| Formula | Space group | System | Theory | Remark | Result | experiment |
|---|---|---|---|---|---|---|
| Al2GeSiO7 | Cm | (010) surface, 11.8 Å film | PBE+D3(BJ) | - | electron affinity (EA) 4.16 eV | - |
| ordered In₀.₅Ga₀.₅Se | Pm | two-dimensional crystal, 1L nanosheet | PBE+D3(BJ) | - | cleaving energy 0.28 J/m² | - |
| W2SSe3 | P3m1 | Te substituting for Se (site 2 of 3), 1 in 12 | r2SCAN+D3(BJ) | - | calculated widest band gap in the vicinity of the Fermi level 0.958 eV; calculated gap between the highest occupied and lowest unoccupied levels 0.958 eV | - |
| ordered Ta₀.₇₅Nb₀.₂₅Se₂ | P6̄m2 | neutral Ta vacancy (site 2 of 2), calculated in a cell of 36 atoms | PBE+D3(BJ) | - | average outward relaxation of the first-neighbor shell around the defect -0.053 Å; largest displacement of a host atom 0.087 Å | - |
| face-centered cubic Ir | - | neutral native Ir interstitial, 27-atom supercell, referenced to the pure elements | GFN1-xTB (tight binding) | - | defect formation enthalpy ΔH_f 4.92 eV | - |
| CoCuRu₂ | Pmmm | - | GGA-PBEsol | doubtful | V/N 12.1 A^3/atom | - |
| monoclinic Co₃Se₄ | - | (001) surface, 5.3 Å thick film | LDA | - | net spin moment 0.18 μB per atom | - |
| C₂SiZr | P6₃mc | Bi-for-Zr substitution, 1 out of 8 | GGA-PBE | - | substitutional energy 4.43 eV | - |
| Al₅Mg | C2/m | (010) surface, 8.8 Å thick film | PBE+D3 | - | DOS within ~0.2 eV of E_F 0.439 states/eV per atom | - |
| MgZn2-type LuOs₂ | - | - | GGA-PBE | - | calculated bandgap energy 0.00 eV | band gap = 0 eV (a metal, no gap) |
| HfZr3N4 | P-3m1 | Ti substituting for Zr (site 1 of 3), 5.56% Ti | GGA-PBEsol | - | DOS within ~0.4 eV of E_F 0.269 states/eV per atom | - |
| ordered Mg₀.₈Zn₀.₂O | C2/m | As-for-O substitution (next to 5 Mg and 1 Zn), 1 out of 15 | GGA-PBE | doubtful: it includes the strain energy of another functional's geometry | substitutional energy 8.83 eV | - |